At the PET-OMAD-S (machine-learned potential) level, Zr₄N₅ (space group I4/m, No. 87) ((001)-plane biaxial strain: +1.6%, cell clamped out of plane) shows an energy relative to the unstrained cell of 7.684 meV/atom and a mean in-plane stress, positive in tension of 5.539 GPa.
At the r2SCAN level, SnGeCSi₅ (space group P222, No. 16) (+3% strain applied along the [001] axis) shows a computed band gap of 0.0 eV.
At the M06-SX level, Lu₂O₃ (space group R3̄c, No. 167) shows a mean electron effective mass of 0.35 electron masses.
At the SevenNet-0+D3(BJ) (machine-learned potential) level, C₁₈H₈N₄O₂ (space group C2/m, No. 12) (+2% strain applied along the [100] axis) shows a volume of 9 Å³ per atom. When unstrained C18H8N4O2 (C2/m) is measured, the volume is 10.04 Å³/atom (296 K, diffraction).
According to LDA, AlPt₂Mn (space group Cmmm, No. 65) (remark: not the ground state) has a net magnetic moment of 1.0 μB per atom.
At the PBEsol level, PbSc2ZrO6 (space group R32) shows a mean electron effective mass of 0.75 electron masses.
According to PBEsol, WCo3 (space group Pm-3n) has a formation energy of 0.1 eV per atom.
At the r2SCAN level, Co₈TiY₃ (space group R3m, No. 160) (at 2.5 GPa) (remark: doubtful: the average over energy may be far from the value at the Fermi level itself, and can even change the other way) shows a density of states within about 0.4 eV of the Fermi level of 0.833 states/eV per atom.
At the HSE06 level, CrCd3Te4 (space group P-43m) (on the lattice of CrCu3Te4) shows a net magnetic moment of 0.5 μB per atom.
According to PBEsol, GaZr₄SiC₂ (space group P6̄m2, No. 187) (biaxially strained by +1.2% in the (101̄0) plane) has a density of states within about 0.2 eV of the Fermi level of 0.352 states/eV per atom, an energy relative to the unstrained cell of 4.182 meV/atom and a mean in-plane stress, positive in tension of 3.457 GPa.
According to LDA, MoCu₂O₄ (space group Fd3̄m, No. 227) (remark: doubtful) has a hole mass (harmonic mean over directions) of 2.837 m_e.
At the HSE06 level, Ga₅Tl₃C₆ (space group Pm, No. 6) shows a computed band gap of 0.0 eV.
According to PET-OMAD-S (machine-learned potential), Zn₂PdLaSi (space group Imm2, No. 44) (remark: doubtful: it relaxed to a cell whose proportions differ from the given one's by over 8%) has a bulk modulus of 94 GPa.
According to rMS-RPBEl, orthorhombic acetic acid (C₂H₄O₂) (remark: doubtful) has a hole mass (harmonic mean over directions) of 4.944 m_e.
At the PBEsol level, Rh₂MnTeO₈ (space group P2/m, No. 10) shows a density of states within about 0.4 eV of the Fermi level of 0.417 states/eV per atom, a spin polarisation near the Fermi level of 9.46 % and a largest spin moment on one atom of 2.241 μB.
At the HSE06 level, Sc6O (space group P-31m) (-3.6% biaxial strain in the (0001) plane) shows a computed band gap of 0.0 eV.